Within PBEsol, a neutral As vacancy (next to 4 Ga) in InGa2Al2As5 (Cm) (30-atom cell) is found to have a calculated energy gap between occupied and unoccupied states of 0.000 eV.

Within PET-OMAD-S (machine-learned potential), Al_Si (site 1 of 2) in trigonal C4MoSi2W (P3m1) (1 in 8) is found to have a substitution energy E_sub of 0.75 eV.

rock-salt CdS (Fm-3m) was studied in PBE (remark: doubtful: it includes the strain energy of another functional's geometry), where its formation energy equals -0.49 eV atom⁻¹. Experimentally, CdS (P63mc) has a formation enthalpy of -144 kJ/mol, or -0.746 eV/atom (298 K).

A slab model of the (11-20) surface of LiPt (about 8 Å thick, with Au for the outermost Li) was studied in HSE06, where its calculated band gap equals 0.00 eV.

The (110) surface of B2 TiOs (Pm-3m) (10.8 Å film) was studied in PBE, where its D(E) averaged from about 0.2 eV below to about 0.2 eV above E_F equals 0.625 states/eV per atom.

Neutral V_Mn in 4H-BaMnO3 (P6_3/mmc) (40-atom cell, from the pure elements) was studied in BLYP (remark: not the ground state; doubtful: it includes the strain energy of another functional's geometry), where its formation energy E_f equals 5.62 eV.

Within PBE, a neutral H interstitial in TaW2 (Fmmm) (36-atom cell, W-rich) is found to have a formation energy E_f of 0.15 eV.

a (010)-oriented monoclinic GeN4Si2 surface (P2_1/m) (4.4 Å film) was studied in PBEsol, where its calculated band gap equals 0.65 eV.

Within PBE, Cd substituting for In (next to 1 P and 3 Sb) in In2PSb (R3m) (12.5% Cd) is found to have a D(E) averaged from about 0.4 eV below to about 0.4 eV above E_F of 0.178 states/eV per atom.

Within PBEsol, tetragonal Al4Co2NiPt (P4/mmm) is found to have a calculated band gap of 0.00 eV.

Within PBE, rhombohedral Al3Cd2InO8 (R-3m) is found to have a harmonic average of the effective mass of holes over crystal directions of 1.775 mₑ and a formation energy referenced to the Fd-3m phases of CdIn2O4 and CdAl2O4 of 19.32 meV atom⁻¹.

a (101)-oriented tetragonal InTe surface (I4/mcm) (8.1 Å film) was studied in HSEsol, where its calculated band gap equals 0.60 eV. Measurements on bulk InTe (I4/mcm) find a band gap of 0.22 eV (polycrystal, optical absorption).

Within PBEsol, a (110)-oriented orthorhombic AlGa2Sb3 surface (C222_1) (11.6 Å film) is found to have a surface energy per unit area of 0.82 J m⁻².

Within PBE, Sb_Te in a sheet of IInTe (12.5% Sb) is found to have a maximum local spin moment of 0.191 μ_B.

Within PBEsol, As_S in trigonal MgPb2S2Se (P-3m1) (under +3% of biaxial strain in the (0001) plane (on the ordered crystal's own axes), 12.5% As) is found to have a lattice parameter a of 4.154 Å, a c of 9.839 Å, an average of the 6 shortest interatomic distances from the doping site of 2.876 Å and a ΔV_atom/V_atom of 0.191 %.

tetragonal Ge3Pt8Si (P4/mmm) was studied in PBE, where its bulk modulus B_0 equals 184 GPa.

Within PBEsol+U, MgZnSiGeO6 (R3) (remark: doubtful: it includes the strain energy of another functional's geometry) is found to have a formation energy referenced to the R3 phases of MgZnGe2O6 and MgZnSi2O6 of 6.931 meV atom⁻¹.

Within optB86b-vdW, a sheet of BiVC2 (P63mc) (3 layers) (remark: doubtful) is found to have an electron work function of 5.85 eV.

Ge_As in rhombohedral Ag4AsSbSr (R3m) (1 in 4) was studied in PBEsol, where its D(E) averaged from about 0.4 eV below to about 0.4 eV above E_F equals 0.199 states/eV per atom.

Within PBE, orthorhombic Au3Mn3Sn2 (Amm2) (remark: doubtful) is found to have a c of 9.739 Å.

Within optB88-vdW, a freestanding sheet of rhombohedral S3Sb2 (R-3m) (3 layers) is found to have a harmonic average of the effective mass of holes over crystal directions of 1.271 mₑ.

a (010)-oriented double perovskite O6Sr2WZn surface (P2_1/c) (11.4 Å film) was studied in PET-OMAD-S (machine-learned potential), where its surface energy per unit area equals 1.21 J m⁻².

Within LDA, neutral V_Se (3-fold site) in a sheet of SSb4Se2Te3 (20-atom cell) is found to have a calculated largest energy gap near the Fermi level of 0.310 eV and a calculated energy gap between occupied and unoccupied states of 0.140 eV.

Within MACE-MPA-0+D3(BJ) (machine-learned potential), trigonal CdMgO3Zn (P3m1) (remark: without LO-TO splitting) is found to have a top zone-centre optical mode of 588 cm-1.